First-principles data

LiNbO3 [P21/c], -2.25% uniaxial strain along [100], other dimensions held by HSE06 → calculated lowest direct band-gap energy E_dir 4.965 eV; vs experiment: unstrained LiNbO3 (R3c): smallest direct gap 3.9 eV (single crystal, 298 K, direct transition)
Mg4S2SeTe [P3m1] by GGA-PBE → calculated lowest direct band-gap energy E_dir 1.327 eV
antifluorite K2Te, +1.8% shear, axes [001] and [110] by HSE06@PBE → calculated lowest direct band-gap energy E_dir 2.827 eV
GaIn2P3 [Imm2], [001] axis strained uniaxially by -0.8% by HSE06@PBE → calculated lowest direct band-gap energy E_dir 1.577 eV
NbBiLi2O6 [R3], +1.5% [0001] uniaxial strain, lateral dimensions fixed by LDA → calculated lowest direct band-gap energy E_dir 1.627 eV
Pb2YKO6 [I-42m] by mBJ → calculated lowest direct band-gap energy E_dir 0.559 eV
NaCa2LaTi4O12 [P-42m], +0.8% biaxial strain in the (100) plane by rev-vdW-DF2 → calculated lowest direct band-gap energy E_dir 1.846 eV
Al4P3As [P-4m2] by GW (G0W0 from PBEsol) → calculated lowest direct band-gap energy E_dir 2.154 eV
BAlAs2 [Pmn21] by HSE06@PBE → calculated lowest direct band-gap energy E_dir 1.173 eV
Hf2SSe3 [P3m1], +1% isotropic strain within the (0001) plane by HSE06 → calculated lowest direct band-gap energy E_dir 2.076 eV; vs experiment: unstrained Hf2SSe3 (alloy, P-3m1): band gap 1.35 eV (300 K, optical absorption edge)
InAuCs2Br6 [Fm-3m] by B3LYP (remark: doubtful: the k-mesh, or the interpolation on it, may be too coarse) → calculated lowest direct band-gap energy E_dir 0.630 eV
Al2PAs [Pmn21], +0.8% isotropic strain within the (001) plane by GW (G0W0 from PBE) → calculated lowest direct band-gap energy E_dir 2.385 eV
Ba3Ti2SnO9 [Cmmm], at 10 GPa by LDA → calculated lowest direct band-gap energy E_dir 2.584 eV
MgCdZn2O4 [Pm], +4.5% shear strain between [100] and [010] by PBE0@PBE → calculated lowest direct band-gap energy E_dir 3.042 eV
tetragonal PbTiO3 [P4mm], +1.6% uniaxial strain along [110] by LDA (VWN) → calculated lowest direct band-gap energy E_dir 1.964 eV
alpha-cristobalite SiO2 [P41212], +3.38% shear, axes [110] and [001] by HSE06@PBE → calculated lowest direct band-gap energy E_dir 7.367 eV; vs experiment: unstrained SiO2 (P42/mnm): optical gap 8.75 eV (single crystal, 290 K, optical absorption threshold)
ScInN2 [P3m1], at 6 gigapascals by LDA → calculated lowest direct band-gap energy E_dir 1.548 eV
GaInCu2O4 [Pnnm], +2% isotropic strain within the (100) plane by GGA-PBE → calculated lowest direct band-gap energy E_dir 0.273 eV
SnCdO3 [Cm] by HSE06@PBE → calculated lowest direct band-gap energy E_dir 1.650 eV; vs experiment: SnCdO3 (Pnma): optical gap 3.0 eV (at an unstated temperature)
Sn2Se3S, nanosheet by LDA → calculated lowest direct band-gap energy E_dir 0.789 eV
CuAu-ordered AlGaN2, [001] axis strained uniaxially by -3% by GW (G0W0 from PBE) → calculated lowest direct band-gap energy E_dir 4.412 eV
In2Te3 [Cc] by HSE06@PBE → calculated lowest direct band-gap energy E_dir 1.140 eV; vs experiment: In2Te3 (F-43m): smallest direct gap 1.14 eV (298 K)
cubic Y2O3 [Ia-3], at 12 gigapascals by HSE06@PBE → calculated lowest direct band-gap energy E_dir 6.144 eV; vs experiment: Y2O3 (cubic, Ia-3) at ambient pressure: band gap 5.6 eV
B2AsSb [R3m] by r²SCAN → calculated lowest direct band-gap energy E_dir 1.666 eV
Hf2SnPbO6 [P4/mmm] by HSE03 → calculated lowest direct band-gap energy E_dir 2.826 eV
ZrO2 [P42/nmc] by r²SCAN → calculated lowest direct band-gap energy E_dir 4.715 eV; vs experiment: ZrO2 (tetragonal, P42/nmc): smallest direct gap 5.87 eV (film, nanostructure, 5 nm layers in Al2O3 nanolaminate, Al2O3 absorption subtracted, optical transmission and reflection)
ZrTiO4 [I-4m2], -1.5% uniaxial strain along [001] by GGA-PBE → calculated lowest direct band-gap energy E_dir 2.458 eV; vs experiment: unstrained ZrTiO4 (alloy, Pbcn): band gap 3.65 eV (diffuse reflectance at room temperature)
GaInAsSb [R3m], at 4 gigapascals by mBJ → calculated lowest direct band-gap energy E_dir 0.729 eV
cubic CsPbBr3 [Pm-3m], +3% uniaxial strain along [110] by r²SCAN → calculated lowest direct band-gap energy E_dir 1.975 eV
anti-CdCl2-type Cs2O, +1% isotropic strain within the (0001) plane by HSE06 → calculated lowest direct band-gap energy E_dir 2.528 eV; vs experiment: unstrained Cs2O (R-3m): smallest direct gap 2.2 eV (powder, 4.2 K, optical absorption)
ZrTi2O6 [Immm], at the lattice parameters of Hf2ZrO6 by SCAN → calculated lowest direct band-gap energy E_dir 1.675 eV
CsRbGe2Cl6 [P4/mmm] by HSE06@PBE → calculated lowest direct band-gap energy E_dir 1.198 eV